DFT results

| crystal | space group | system | experimental value | theory | remark | computed band gap [eV] |
|---|---|---|---|---|---|---|
| Mg4As2BrCl | P2/m | - | - | r2SCAN | doubtful: the cell's symmetry or starting geometry may have kept it from a lower structure | 1.1 |
| MgZn2O3 | Cmc2_1, orthorhombic | +4.5% shear, axes [010] and [100] | MgZn2O3 (alloy, P63mc): band gap 3.99 eV (film, optical transmission) | RPBE | - | 1.7 |
| RhCu | P63/mmc | - | - | r²SCAN+rVV10 | - | 0.0 |
| titanium orthosilicate (TiSiO4) | F-43m, cubic | - | - | LDA | - | 4.0 |
| Ga2PAs | F-43m, cubic | - | Ga2PAs (alloy, F-43m): band gap 2.0 eV (300 K) | vdW-DF-cx | - | 1.1 |
| Mg2PbGeO4 | Cm, monoclinic | - | - | HSE06@PBE | - | 2.1 |
| In5Ga3 | Pmmm, orthorhombic | +2.25% shear, axes [001] and [010] | - | PBEsol | - | 0.0 |
| In3GaP4 | P3m1, trigonal | uniaxial strain ε = -1% along [1-100] | In0.75Ga0.25P (P63mc): band gap 1.6 eV (nanostructure, 10 K, photoluminescence assigned to band-to-band emission) | LDA | - | 0.3 |
| InNaO | P-42m, tetragonal | - | - | HSE06 | doubtful: the step to a band edge, which was taken from another method's bands, may not hold here | 0.0 |
| ThPt2Ge2 | P4/nmm, tetragonal | +1% (001) biaxial strain | - | r2SCAN | - | 0.0 |
| BiSbS3 | Pmc2_1, orthorhombic | - | - | HSE06@PBE | - | 1.9 |
| TiNiSi2 | Pmn2_1, orthorhombic | +1.6% (001) biaxial strain | - | PBEsol | - | 0.0 |
| K4BiAsCl12 | R-3m, rhombohedral | - | - | PBEsol | - | 0.0 |
| Cd2Zn2S3Se | P3m1, trigonal | +0.5% (0001) biaxial strain | - | B3LYP | - | 2.2 |
| LaLuSe3 | C2/m | - | - | HSE06@PBE | - | 1.8 |
| cubic Ag2O | Pn-3m | - | band gap 1.2 eV | PBE0 | - | 2.0 |